Calculated properties

With GGA-PBEsol, we obtain for Be₂F₅Rb (C2) a minimum optical phonon frequency ω_min at the Γ point (imaginary modes negative) of 47.24 cm-1, an average electronic part of the relative permittivity of 1.883 and a direction-averaged n(0) of 1.372. Experiment gives Be2F5Rb (phase not stated) a refractive index of 1.332 (mean index). With HSE, we obtain for C₃Hf₂NTa₂ (Pmmm) a calculated band gap E_g of 0.00 eV. With r²SCAN, we obtain for Cu₂S₃SeSiSr (P1) an electron effective mass m* of 0.45 m_0. With rVV10, we obtain for BrHIY (P6₃mc) (+1% axial strain in the [0001] direction) an E_strained − E_unstrained of 0.253 meV/atom and an axial stress under uniaxial loading (tensile positive) of 0.328 GPa. Calculations on Au₂Ga₂ScSr (P3̄m1) with PET-OMAD-S (machine-learned potential) yield an E_form of -0.76 eV per atom. Calculations on Cu2HgTiS4 (I-42m) with AM05 yield an E_form of -0.58 eV per atom. Calculations on AlMgPt₂Sc (I4̄m2) with GGA-PBEsol yield a volume of 17.6 A^3/atom. With BEEF-vdW, we obtain for AgHg2GaTe4 (I-42m) (+2.4% biaxial strain in the (001) plane, other dimensions held) (remark: without LO-TO splitting) a highest optical phonon frequency at Γ of 163 cm-1. With HSE, we obtain for MgSSe₂Zn₂ (P3m1) a calculated lowest direct bandgap of 1.500 eV. Calculations on BaCu₂GeS₃Se (P1) (biaxially strained by -1% in the (100) plane) with HSE yield a calculated band gap E_g of 1.81 eV. Calculations on Hg₄MgSe₄Te₂Zn (C222) with HSE yield a mixing energy relative to Hg₂ZnSe₂Te and Hg₂MgSe₂Te in the I4̄m2 structure of -0.813 meV/atom. Calculations on luzonite-type Ga₃InP₄ with PET-OMAD-S (machine-learned potential) yield a directionally averaged lattice thermal conductivity κ_L at room temperature of 48.35 W/m·K and a Tr(κ_L)/3 at room temperature with zero isotopic mass variance of 50.57 W/m·K. With MS-PBEl, we obtain for Ca₂HfN₄Zr (P2/m) an E_form of -1.49 eV per atom. Calculations on B2 RuV (biaxially strained by -1.5% in the (110) plane) with r²SCAN yield a D(E) averaged from about 0.2 eV below to about 0.2 eV above E_F of 1.495 states/eV per atom, a Fermi-surface average of v_F of 3.194 10⁵ m/s, an E_strained − E_unstrained of 7.274 meV/atom and an avg. in-plane stress (+ = tension) of -5.907 GPa. With GGA-PBEsol, we obtain for Mn2FeGa (F-43m) (remark: doubtful) a minimum optical phonon frequency ω_min at the Γ point (imaginary modes negative) of 196.8 cm-1. With WC, we obtain for Au₂CdS₃SeSn (Cm) (remark: doubtful: the gap is so narrow that the bands may be inverted) an electron effective mass m* of 0.24 m_0. With r2SCAN+D3(BJ), we obtain for CsGeAs (P3m1) an E_form of -0.35 eV per atom. With HSE, we obtain for BiNbO₄ (C2) a lowest photon energy hν with α ≥ 10 μm⁻¹ of 4.795 eV, a reflectivity at 589 nm of 13.72 %, a refractive index at a wavelength of 589 nm of 2.176, a 589 nm extinction coefficient of 0.000, a refractive index at a wavelength of 193 nm of 2.537 and a 193 nm extinction coefficient of 1.503. Calculations on C₂MoV₂ (R3̄m) with TPSS yield an E_form of -0.34 eV per atom. With LDA, we obtain for Cl₂HNa₃ (P3̄m1) (remark: doubtful: it includes the strain energy of another functional's geometry) an E_form of -1.37 eV per atom. With r²SCAN, we obtain for rutile O₂Ta (P4₂/mnm) a calculated band gap E_g of 0.00 eV. Experiment gives O2Ta (P42/mnm) a band gap of 0.3 eV (film, spectroscopic ellipsometry). With HSE, we obtain for RbSe₂Y (R3̄m) a calculated band gap E_g of 2.84 eV. Calculations on Se₂Sr (C2/c) with HSE12 yield a calculated lowest direct bandgap of 1.803 eV. Calculations on rhombohedral alite (Ca₃O₅Si) (-0.5% axial strain in the [0001] direction) with r²SCAN yield a static dielectric constant ε_0 of 9.5. With r²SCAN, we obtain for Mg₃S₄Zn (R3̄m) a crystal density of 3.204 g/cm³, an average nearest-neighbor distance of 2.577 Å, a lattice parameter a of 3.657 Å, a c-axis length of 35.78 Å and an average of the 6 shortest interatomic distances from the S site of 2.585 Å. With HSE, we obtain for AsAuSr (P6₃/mmc) a minimum optical phonon frequency ω_min at the Γ point (imaginary modes negative) of 50.65 cm-1. Calculations on AuBa₂Sb (R3̄m) with r²SCAN yield a minimum optical phonon frequency ω_min at the Γ point (imaginary modes negative) of 39.87 cm-1, a directionally averaged lattice thermal conductivity κ_L at room temperature of 0.597 W/m·K, a κ_lat ⊥ c at room temperature of 0.587 W/m·K, a c-axis lattice thermal conductivity at room temperature of 0.615 W/m·K and a Tr(κ_L)/3 at room temperature with zero isotopic mass variance of 0.597 W/m·K. With SevenNet-0 (machine-learned potential), we obtain for HgS₅Zn₄ (I4̄) a minimum optical phonon frequency ω_min at the Γ point (imaginary modes negative) of 60.60 cm-1. Calculations on CuRh₂Ti₃ (P4/mmm) with PET-OMat-S (machine-learned potential) yield a highest phonon frequency at q = 0 for the cell used in the calculation of 247.6 cm-1. Calculations on RuRhAu2 (I-4m2) with HSE12s (remark: without LO-TO splitting) yield a highest optical phonon frequency at Γ of 205 cm-1. With EAM (force field), we obtain for Mg₃Zr₂ (R3̄m) (biaxially strained by +1% in the (0001) plane) an E_strained − E_unstrained of 1.872 meV/atom and an avg. in-plane stress (+ = tension) of 1.287 GPa. Calculations on Mn₃Si (Pm3̄n) (lattice fixed to that of Mo₃Si) with HISS (remark: doubtful) yield a minimum optical phonon frequency ω_min at the Γ point (imaginary modes negative) of 93.48 cm-1.